First-principles data

According to PBE+D3(BJ), ordered MoSeTe0.25S0.75 (Cm) (+3% uniaxial deformation along [100], cell otherwise fixed) has a hole mass (harmonic mean over directions) of 1.138 m_e, an energy relative to the unstrained cell of 2.845 meV/atom and a uniaxial stress, positive in tension of 1.401 GPa.

According to PBE+D3(BJ), B4N3P (P-6m2) has a hole mass (harmonic mean over directions) of 0.072 m_e, a shear modulus (Hill average) of 63.73 GPa, a Young's modulus (Hill average) of 159.2 GPa, an elastic constant C11 of 614.4 GPa and an elastic constant C12 of 209.0 GPa.

At the PET-OMat-S (machine-learned potential) level, Pd2Au3In2Si3 (P2/m) shows a lowest optical phonon at the zone centre (negative if imaginary) of -40.79 cm⁻¹.

At the WC level, CaSn (Cmcm) (uniaxially strained by -2% along [001]) shows a density of states within about 0.2 eV of the Fermi level of 0.463 states/eV per atom, an energy relative to the unstrained cell of 2.471 meV/atom and a uniaxial stress, positive in tension of -1.470 GPa.

At the GLLB-SC level, alpha-NaAlO2 ((0001)-plane biaxial strain: +1.2%) shows an electron effective mass of 0.44 m_e.

According to PBEsol+D3(BJ), monoclinic NaN3 has a calculated band gap of 3.90 eV.

According to PET-OMat-S (machine-learned potential), Ba2PbHf3O9 (P4/mmm) has a volume of 14.7 Å³/atom.

According to PBE, Ba3In2O6 (I4/mmm) (uniaxially strained by +2.4% along [001]) has an energy relative to the unstrained cell of 3.630 meV/atom and a uniaxial stress, positive in tension of 2.655 GPa.

At the PBEsol level, ordered NbAs0.5P0.5 (Pc) (-1.5% uniaxial deformation along [100], cell otherwise fixed) shows an energy relative to the unstrained cell of 5.445 meV/atom and a uniaxial stress, positive in tension of -6.849 GPa.

According to r2SCAN, GeSi7C8 (P3m1) (+2% uniaxial strain along [0001], other dimensions held) has a mean distance to the nearest neighbour of 1.901 Å, a shortest distance from Ge to its first shell of neighbours of 1.931 Å and a longest distance from Ge to its first shell of neighbours of 2.027 Å.

At the vdW-DF level, MgZn5O6 (P3m1) (+0.8% biaxial strain in the (10-10) plane) (remark: doubtful: the differences between the cells may be largely numerical noise or rounding) shows an electron effective mass of 0.22 m_e.

At the PBEsol level, TaMoC2 (P-6m2) shows a volume of 12.3 Å³/atom.

At the PBE level, Sn7Ge (P-43m) shows a volume of 35.1 Å³/atom.

At the PBE level, K2BiNbO6 (P4/mmm) (remark: doubtful: it includes the strain energy of another functional's geometry) shows a formation energy of -1.78 eV/atom.

At the PBEsol level, Ga2AlP2Sb (Imm2) shows a lattice constant a of 4.011 Å, a lattice constant b of 4.013 Å, a lattice constant c of 17.03 Å, a density of 4.244 g/cm³, a mean distance to the nearest neighbour of 2.425 Å and a shortest distance from Ga to its first shell of neighbours of 2.393 Å.

At the PBE level, WMoCo3Ru3 (P-6m2) (under 10 GPa pressure) shows a volume of 12.6 Å³/atom.

According to SCAN, Ta3VO10 (Pm) (remark: doubtful: it includes the strain energy of another functional's geometry) has a formation energy of -2.91 eV/atom.

At the PBEsol level, SnGeO4 (Cmmm) shows a volume of 10.8 Å³/atom.

According to RPBE, B2 RuAl (Pm-3m) has a volume of 13.7 Å³/atom. Measurements on it find a volume of 13.39 Å³/atom (diffraction).

At the PBE level, monoclinic AlGaO3 (C2/m) shows a density of 4.968 g/cm³, a mean distance to the nearest neighbour of 1.851 Å, a lattice constant a of 10.86 Å, a lattice constant b of 2.949 Å, a lattice constant c of 6.277 Å and a β of the conventional cell of 105.8 °.

At the r2SCAN+D3(BJ) level, ordered In0.125Ga0.625Al0.25S (P3m1) (constrained to the InGa5Al2Se8 lattice) shows a calculated smallest direct gap of 1.069 eV.

At the Stillinger-Weber (force field) level, ordered CdS0.25Se0.25Te0.5 (R3m) shows an elastic constant C44 of 23.65 GPa, a Poisson's ratio (Hill average) of 0.278, a longitudinal speed of sound in a polycrystal of 3.799 km/s, a transverse speed of sound in a polycrystal of 2.106 km/s and an elastic Debye temperature of 225.0 K.

At the PBE level, W4Hf3Si5 (Cm) (-0.75% biaxial strain in the (001) plane) shows a volume of 16.6 Å³/atom.

According to r2SCAN, RuBC (P-6m2) (remark: not the ground state) has a density of states within about 0.2 eV of the Fermi level of 0.453 states/eV per atom, a mean Fermi velocity of 5.142 10⁵ m/s, a spin polarisation near the Fermi level of -28.92 % and a largest spin moment on one atom of 1.346 μB.